DFT (r2SCAN) predicts that Ca2Rh2Mg (Immm) (remark: without LO-TO splitting) has a highest-frequency Γ mode without LO–TO splitting of 300 1/cm. SevenNet-l3i5 (machine-learned potential) gives YLuZr (P3m1) (remark: without LO-TO splitting) a highest-frequency Γ mode without LO–TO splitting of 160 1/cm. HISS predicts that CoGe2 (Fm-3m, No. 225) (remark: without LO-TO splitting) has a highest-frequency Γ mode without LO–TO splitting of 249 1/cm. vdW-DF2 predicts that L12 Ir3Ti (at 5 GPa) (remark: without LO-TO splitting) has a highest-frequency Γ mode without LO–TO splitting of 167 1/cm. DFT (r2SCAN) gives MgCs2H4 (I4/mmm, No. 139) (remark: without LO-TO splitting) a highest-frequency Γ mode without LO–TO splitting of 1051 1/cm. DFT (r2SCAN) predicts that SnSi5C6 (P3m1) (-1.6% biaxial strain in the (0001) plane) (remark: without LO-TO splitting) has a highest-frequency Γ mode without LO–TO splitting of 960 1/cm. vdW-DF-C09 predicts that TiBaP2 (R-3m, No. 166) (on the lattice of BaZrP2) (remark: without LO-TO splitting) has a highest-frequency Γ mode without LO–TO splitting of 278 1/cm. DFT (r2SCAN) predicts that In5N2P2As (R3m, No. 160) (+1.6% biaxial strain in the (0001) plane) (remark: without LO-TO splitting) has a highest-frequency Γ mode without LO–TO splitting of 522 1/cm. DFT (r2SCAN) predicts that LaScO3 (P21/m) (remark: without LO-TO splitting) has a highest-frequency Γ mode without LO–TO splitting of 609 1/cm. DFT (r2SCAN) gives SrCu2SiS3Se (P1) (remark: without LO-TO splitting) a highest-frequency Γ mode without LO–TO splitting of 511 1/cm. SevenNet-l3i5 (machine-learned potential) gives AlCr (Pm-3m, No. 221) (remark: not the ground state; without LO-TO splitting) a highest-frequency Γ mode without LO–TO splitting of 338 1/cm. HSE12s predicts that Sn2Hg2CaSr (P3m1, No. 156) (remark: without LO-TO splitting) has a highest-frequency Γ mode without LO–TO splitting of 175 1/cm. PET-OMat-S (machine-learned potential) gives Ga4NAs2P (R3m) (remark: without LO-TO splitting) a highest-frequency Γ mode without LO–TO splitting of 543 1/cm. r²SCAN+rVV10 predicts that MoSn2S3Te3 (P3m1, No. 156) (remark: without LO-TO splitting) has a highest-frequency Γ mode without LO–TO splitting of 336 1/cm. DFT (r2SCAN) gives ordered Mg0.2Cd0.8Te (I-4m2, No. 119) (remark: without LO-TO splitting) a highest-frequency Γ mode without LO–TO splitting of 268 1/cm. SevenNet-l3i5 (machine-learned potential) predicts that Cs2Sr2PBi (P4mm, No. 99) (remark: without LO-TO splitting) has a highest-frequency Γ mode without LO–TO splitting of 186 1/cm. hybrid DFT (HSE06) predicts that Co2RhTi (I4/mmm, No. 139) (at 4.5 GPa) (remark: without LO-TO splitting) has a highest-frequency Γ mode without LO–TO splitting of 267 1/cm. rVV10 predicts that AsSeCl (C2/m, No. 12) (at 1 GPa) (remark: without LO-TO splitting) has a highest-frequency Γ mode without LO–TO splitting of 259 1/cm. DFT (r2SCAN) predicts that In4Al3As2Sb5 (R3m) (remark: without LO-TO splitting) has a highest-frequency Γ mode without LO–TO splitting of 349 1/cm. r²SCAN+D3(BJ) gives Au2Sc2Sr3O5Se2 (I4/mmm, No. 139) (remark: without LO-TO splitting) a highest-frequency Γ mode without LO–TO splitting of 761 1/cm. HISS gives ordered Mo0.5W0.5V2 (F-43m, No. 216) (remark: without LO-TO splitting) a highest-frequency Γ mode without LO–TO splitting of 472 1/cm. DFT-PBEsol predicts that NbTa5N6 (P-6, No. 174) (remark: without LO-TO splitting) has a highest-frequency Γ mode without LO–TO splitting of 697 1/cm. PET-OMat-S (machine-learned potential) predicts that CsCl-type CoSi (Pm-3m) (+1% uniaxial strain along [001]) (remark: without LO-TO splitting) has a highest-frequency Γ mode without LO–TO splitting of 268 1/cm. When unstrained CoSi (B20 cubic, P213) is measured, the highest zone-centre phonon is 423.4 cm⁻¹ (single crystal, 40 K, inelastic neutron scattering). DFT-PBEsol gives ordered ScAl0.5Ga0.5 (Fm-3m, No. 225) (remark: without LO-TO splitting) a highest-frequency Γ mode without LO–TO splitting of 286 1/cm.